First-principles data

MgCu2SiS4 [Pmn21], Pd substituting for Cu, 1 in 8
functional: WC
calculated max. energy gap near EF: 1.564 eV
calculated E_LUMO − E_HOMO: 0.129 eV
lab value: undoped MgCu2SiS4 (Pmn21): band gap 3.2 eV (powder, UV/Vis/NIR diffuse reflectance)